According to PBEsol, a (0001)-oriented surface of CrIr₃ [P6₃/mmc] (film thickness 6.4 Å) has a magnetic moment of 0.01 μ_B/atom.
According to r2SCAN, LiOsF₆ [R-3] has a magnetic moment of 0.38 μ_B/atom.
At the LDA level, ThCo2P2 [P4/nmm] shows a magnetic moment of 0.11 μ_B/atom.
At the HSE06 level, a (11-20)-oriented surface of Ru₂CoNi [R-3m] (film thickness 6.5 Å) shows a magnetic moment of 1.39 μ_B/atom.
According to PBEsol, a (001)-oriented surface of oP10-CrB₄ (film thickness 4.2 Å) has a magnetic moment of 0.16 μ_B/atom.
At the r2SCAN level, the (100) surface of Zr2TiGa2 [P4/mbm] (3.5 Å film) shows a magnetic moment of 0.69 μ_B/atom.
At the vdW-DF2 level, a 2D form of Cu₂MoCl₆ [R3] (1 layer thick) shows a magnetic moment of 0.22 μ_B/atom.
According to rev-vdW-DF2, a (100)-oriented surface of CoNi [Pnma] (film thickness 8.5 Å) has a magnetic moment of 1.19 μ_B/atom.
At the r²SCAN+rVV10 level, a 2D form of CrGe₂F₆ [P-1] (1 layer thick) shows a magnetic moment of 0.44 μ_B/atom.
According to r2SCAN, KLi₂NiO₂ [I4/mmm] has a magnetic moment of 0.17 μ_B/atom.
According to LDA, a (110)-oriented surface of Sc₃Co₂Pd [P4/mmm] (film thickness 6.7 Å) has a magnetic moment of 0.00 μ_B/atom.
According to PBEsol, a (11-20)-oriented surface of FeCoPtNi [R3m] (film thickness 5.2 Å) has a magnetic moment of 1.40 μ_B/atom.
According to r²SCAN+rVV10, a (100)-oriented surface of Co₈Sn [I4/mmm] (film thickness 11.3 Å) has a magnetic moment of 1.64 μ_B/atom.
At the PBEsol level, a (100)-oriented surface of CeCuOS [P4/nmm] (film thickness 3.8 Å) shows a magnetic moment of 0.25 μ_B/atom.
At the HSE06 level, KLa₂MnO₅ [Immm] shows a magnetic moment of 0.44 μ_B/atom.
At the r2SCAN level, the (101) surface of ZrNb4Mn5 [P4/mmm] (6.0 Å film) shows a magnetic moment of 0.81 μ_B/atom.
According to PBEsol, Pt2Co3Ni2Al7 [P2/m] has a magnetic moment of 0.12 μ_B/atom.
According to HSE06, the (110) surface of ZrMnRh2 [Fm-3m] (4.4 Å film) has a magnetic moment of 1.17 μ_B/atom.
At the PBEsol level, the (010) surface of Fe2AgS3 [P21/c] (9.2 Å film) (remark: doubtful) shows a magnetic moment of 0.00 μ_B/atom.
According to HSE06, the (110) surface of Mn2GaGe [I4mm] (5.7 Å film) has a magnetic moment of 2.03 μ_B/atom.
According to HISS, a (010)-oriented surface of Fe₅NiAl₆ [Cmmm] (film thickness 6.0 Å) has a magnetic moment of 1.04 μ_B/atom.
At the LDA level, Ir₃Co [R-3m] shows a magnetic moment of 0.36 μ_B/atom.
At the r2SCAN level, a (110) film of RuCo2Al (about 8 Å thick, with Pt for the outermost Al) shows a magnetic moment of 1.32 μ_B/atom.
According to r2SCAN, a thin film exposing the (11-20) face of RuB (thickness of about 7 Å, with substitution of the outermost Ru by Co) has a magnetic moment of 0.16 μ_B/atom.
According to r2SCAN, Mn₂IrPtSn₂ [P-4m2] (remark: doubtful) has a magnetic moment of 1.32 μ_B/atom. In experiments on MnPt0.5Ir0.5Sn (alloy, cubic half-Heusler, F-43m), the saturation moment per atom is 0.9267 μB (5 K, SQUID-VSM isothermal magnetisation).
At the PBEsol level, the (100) surface of Sr2Mn3As2O2 [I4/mmm] (5.8 Å film) shows a magnetic moment of 0.99 μ_B/atom.
At the r²SCAN+rVV10 level, a sheet of YCuMnTe3 [Cmcm] (1 layer) shows a magnetic moment of 0.83 μ_B/atom.
According to r2SCAN, a thin film exposing the (100) face of FePtNi (about 8 Å thick, orientation given in the ordered crystal's axes, with cobalt in place of the outermost iron) has a magnetic moment of 1.22 μ_B/atom.
At the HISS level, the (100) surface of EuCuGa3 [I4mm] (8.4 Å film) (remark: not the ground state) shows a magnetic moment of 1.47 μ_B/atom.
According to WC, ZrTaCo₄ [F-43m] has a magnetic moment of 0.21 μ_B/atom.
At the HSE06 level, the (10-10) surface of Sc2FeCo3 [P63/mmc] (4.2 Å film) shows a magnetic moment of 1.12 μ_B/atom.
At the HISS level, FePt5Zn4 [P4/mmm] shows a magnetic moment of 0.39 μ_B/atom.